[GGA-PBE] Ta₄FeP (#124): formation energy from the elements = -0.42 eV/atom
[GGA-PBEsol] HfZrN (#65) (remark: without LO-TO splitting): top zone-centre optical mode = 567 cm-1
[PBE0@PBE] Ga₅Al₃S₈ (#156): calculated band gap = 2.58 eV
[GGA-PBE] PdTeSe (#14), -0.8% strain applied along the [001] axis: average DOS within approximately ±0.4 eV of the Fermi level = 0.550 states/eV per atom, strain energy = 0.243 meV/atom, uniaxial stress (tension positive) = -0.342 GPa
[LDA] SnSi₂O₆ (#21): volume per atom = 15.6 Å³ per atom
[SevenNet-0 (machine-learned potential)] Cd4S2SeTe (Pmmm): volume per atom = 23.8 Å³ per atom
[GGA-PBEsol] Pt2SSe3, sheet, +4.8% biaxial strain in its plane (remark: doubtful): VBM depth below vacuum = 5.85 eV
[GGA-PBEsol] In₃AlPAs₃ (#6): lowest q = 0 optical phonon frequency ν_opt (minus sign if imaginary) = 50.06 cm-1
[GGA-PBE] CoNiSi₄ (#166): average DOS within approximately ±0.2 eV of the Fermi level = 0.172 states/eV per atom
[Stillinger-Weber (force field)] Zn₃SSeTe (#156): elastic stiffness coefficient c44 = 29.73 GPa, isotropic Poisson ratio (VRH) = 0.323, v_L (polycrystal) = 5.272 km s⁻¹, isotropic aggregate V_S = 2.693 km s⁻¹, Debye temperature derived from elastic moduli = 311.9 K
[revPBE+D3] w-BN, +2.4% equibiaxial strain in (0001), other strain components zero (remark: without LO-TO splitting): top zone-centre optical mode = 1091 cm-1 [measured: unstrained BN (hexagonal, AA' stacking, P63/mmc): highest zone-centre phonon 1367 cm⁻¹ (infrared spectroscopy)]
[HSE06@PBE] Al₂SeS (#156): calculated band gap = 1.98 eV
[MACE-MPA-0+D3(BJ) (machine-learned potential)] MgZn2O3 (P3m1): volume per atom = 12.0 Å³ per atom
[GGA-PBE] ScAsO4 (I-4): formation energy from the elements = -2.17 eV/atom
[LDA] Ta₆CN₂ (#149), +2.4% strain along the [0001] axis, no transverse cell relaxation: average DOS within approximately ±0.2 eV of the Fermi level = 0.302 states/eV per atom, uniaxial stress (tension positive) = 11.85 GPa
[SevenNet-l3i5 (machine-learned potential)] Pt₂NiAg₂Cu₇ (#25): formation energy from the elements = -0.04 eV/atom
[MACE-MPA-0+D3(BJ) (machine-learned potential)] tetragonal BaTiO₃: volume per atom = 13.0 Å³ per atom [measured: volume 12.81 Å³/atom (298 K, diffraction)]
[GGA-PBE] Nb2GeAs (P63/mmc) (remark: doubtful: it includes the strain energy of another functional's geometry): formation energy from the elements = -0.35 eV/atom
[GGA-PBE] CoCuAl₂ (#160): calculated band gap = 0.00 eV
[GFN1-xTB (tight binding)] RuCo₂NiSi₈ (#47), biaxial ε_∥ = +1.5%, (001) plane: volume per atom = 14.8 Å³ per atom
[r²SCAN] Mg₃SiGe₂N₆ (#12): ρ = 5.043 g/cm3, mean nearest-neighbour distance = 2.013 Å, lattice parameter a = 5.054 Å, cell length b = 8.753 Å, c-axis lattice parameter = 5.199 Å, lattice parameter β (conventional cell) = 109.0 degrees
[LDA] CaHf₂O₅ (#63), biaxial ε_∥ = -0.75%, (001) plane: volume per atom = 13.8 Å³ per atom
[GGA-PBE] Co₂OS (#115), antiferromagnetic order between adjacent (110) planes: ρ = 5.709 g/cm3, mean nearest-neighbour distance = 1.981 Å
[revTPSS] BaFe2P2O8 (P-1): largest local spin magnetic moment μ_spin = 3.573 μB [measured: BaFe2P2O8 (R-3): ordered moment 5 μB (for Fe, powder neutron diffraction)]
[SevenNet-l3i5 (machine-learned potential)] LaCo₃Si₂ (#191) (remark: without LO-TO splitting): top zone-centre optical mode = 376 cm-1
[GGA-PBE] CdInAlO₄ (#160), under 3 GPa pressure: volume per atom = 12.5 Å³ per atom
[revPBE] TiW (#65), biaxial ε_∥ = +1%, (001) plane: calculated band gap = 0.00 eV
[GGA-PBE] Ga₆NP₅ (#21), biaxial ε_∥ = +2.4%, (001) plane: m_e* = 0.08 mₑ
[PET-OMAD-S (machine-learned potential)] W3VSi8 (P2/m): lowest q = 0 optical phonon frequency ν_opt (minus sign if imaginary) = 135.5 cm-1
[PET-OMat-S (machine-learned potential)] Sc₅TiN₆ (#164): formation energy from the elements = -1.94 eV/atom
[GGA-PBE] WMo2Si6 (C222), +1.5% biaxial strain in the (010) plane, other dimensions held: strain energy = 9.819 meV/atom, direction-averaged in-plane stress σ_ip (positive for tension) = 7.495 GPa
[r²SCAN] PtSe, sheet, on the lattice of PtTe: WF = 5.38 eV